First-principles data

r2SCAN gives Zr5CN4 (C2/m) (+1% biaxial strain in the (100) plane) a calculated bandgap of 0.0 eV.
GFN1-xTB (tight binding) gives PbSi5N8 (F-43m) an average volume per atom of 10 Å3/atom.
PBE predicts that HfZnO3 (R3c) has a calculated E_g (direct) of 3.406 eV.
PBE predicts that NaCuH2S2 (Pccm) (+1% biaxial strain in the (010) plane) has an average volume per atom of 17 Å3/atom.
r2SCAN predicts that Nb2AsP (Cm) (-1.5% uniaxial strain along [100]) has a distance from niobium to the furthest atom in its first coordination sphere of 2.632 Å and a ⟨ε_⊥⟩ of 0.391 %.
PET-OMat-S (machine-learned potential) predicts that NiPt2Fe (P3m1) (remark: without LO-TO splitting) has a top zone-centre optical mode of 284 1/cm.
revPBE gives ordered Ge1.5Sn1.5N4 (R-3m) an average electron effective mass of 0.13 m_0.
Measurements on Na (Im-3m) find a C44 of 4.2 GPa (cubic, single crystal, 298 K, adiabatic) and a Poisson's ratio of 0.342 (bcc). PBEsol+D3(BJ) gives sodium (Na) (Im-3m) a C44 of 7.64 GPa and a ν (Hill average) of 0.342.
PBE+D3(BJ) gives Pb2MgS2Se (Imm2) (-3% biaxial strain in the (001) plane) a calculated E_g (direct) of 0.548 eV.
PBE predicts that ordered Sn0.5Si0.25Ge0.25O2 (Immm) (+3% biaxial strain in the (001) plane, other dimensions held) has a calculated bandgap of 0.3 eV.
MACE-MPA-0+D3(BJ) (machine-learned potential) gives Al2Sc2YN5 (R3m) (-0.75% biaxial strain in the (10-10) plane) a strain energy per atom of 1.589 meV atom⁻¹ and a half-trace of the in-plane stress tensor (compression negative) of -3.251 GPa.
PET-OMat-S (machine-learned potential) predicts that BaCa3O4 (C2/m) (-2.25% biaxial strain in the (010) plane) has a strain energy per atom of 8.959 meV atom⁻¹ and a half-trace of the in-plane stress tensor (compression negative) of -4.120 GPa.
PBE gives CuOsZr2 (P4/mmm) (-0.8% uniaxial strain along [110]) a ⟨ε_⊥⟩ of 0.292 %.
r2SCAN+D3(BJ) gives ordered GaTe0.5Se0.5 (P-6m2) (at 3 GPa) (remark: without LO-TO splitting) a top zone-centre optical mode of 314 1/cm.
rVV10 gives ordered Sn1.5Si0.5C (P3m1) (at 2 GPa) (remark: doubtful) an average DOS within approximately ±0.2 eV of the Fermi level of 0.286 states/eV per atom.
optB86b-vdW predicts that CrTaC2 (P4/mmm) has a formation energy of -0.2 eV per atom.
PET-OMat-S (machine-learned potential) predicts that Al2Ga3InP6 (P-4m2) (-2% biaxial strain in the (110) plane) has a strain energy per atom of 6.681 meV atom⁻¹ and a half-trace of the in-plane stress tensor (compression negative) of -2.526 GPa.
PBE+U predicts that FeCrAg2O4 (C2) has a lattice constant a of 12.61 Å, a unit-cell edge length b of 9.192 Å, a lattice parameter c of 5.314 Å and an interaxial angle β in the conventional cell of 98.00 °.
LDA gives ordered In0.5Ga0.5Se (R3m) (+1.5% uniaxial strain along [1-100]) an average volume per atom of 26 Å3/atom.
PBE predicts that AgAu3InBi (P-6m2) has an average volume per atom of 21 Å3/atom.
PBEsol predicts that ordered In0.5Ga0.5P (Fdd2) has an average volume per atom of 23 Å3/atom.
PBE predicts that an atomically thin sheet of ordered W0.5Mo0.5S2 (+0.75% uniaxial strain in its plane, at right angles to a shortest lattice vector) has a lateral strain ε_lat (in-plane) of -0.173 %.
PET-OMat-S+D3(BJ) (machine-learned potential) gives V2Sn2S7Se (P3m1) (remark: without LO-TO splitting) a top zone-centre optical mode of 387 1/cm.
PBE+D3(BJ) gives Ga3AlN4 (Cm) an E − E(Pm order, 38% unlike pairs) of 0.504 meV atom⁻¹.
Experiment gives unstrained GaN (P63mc) a volume of 11.52 Å³/atom (diffraction). r2SCAN predicts that wurtzite GaN (P63mc) (-0.5% biaxial strain in the (0001) plane) has an average volume per atom of 12 Å3/atom.
rSCAN gives ordered Ge0.2Si0.8C (Imm2) a calculated E_g (direct) of 1.737 eV.
When unstrained CuTi (P4/nmm) is measured, the volume is 14.22 Å³/atom (diffraction). EAM (force field) predicts that gamma-CuTi (P4/nmm) (+1% biaxial strain in the (100) plane) has an average volume per atom of 15 Å3/atom.
PBE gives ordered ZnS0.4Se0.2Te0.4 (F222) a ΔE relative to the Imm2 configuration of 3.149 meV atom⁻¹.
LDA predicts that WSTe (P-3m1) has a calculated bandgap of 0.2 eV.
r2SCAN predicts that NbW2Mo3C6 (P3m1) (+3% uniaxial strain along [11-20]) has a ⟨ε_⊥⟩ of -0.729 %.
PET-OMat-S (machine-learned potential) gives Ga3Ge2 (R-3m) (remark: doubtful: it includes the strain energy of another functional's geometry) a formation energy of 0.1 eV per atom.
PET-OMAD-S (machine-learned potential) predicts that Al5GaN6 (P4/mmm) has a G_H of 201.3 GPa, a Young's modulus (Voigt–Reuss–Hill average) of 478.0 GPa, a C11 of 581.1 GPa, a C12 of 19.92 GPa, a C13 of 169.4 GPa and a C33 of 413.8 GPa.